PBEsol predicts that RePt<sub>5</sub> [Cmmm, #65] (remark: without LO-TO splitting) has a highest-frequency Γ mode without LO–TO splitting of 192 1/cm.

PBEsol gives ZrO<sub>2</sub> [Pnma, #62] (remark: without LO-TO splitting) a highest-frequency Γ mode without LO–TO splitting of 682 1/cm. In experiments on ZrO2 (monoclinic, P21/c), the highest zone-centre phonon is 753 cm⁻¹ (powder, Raman spectroscopy).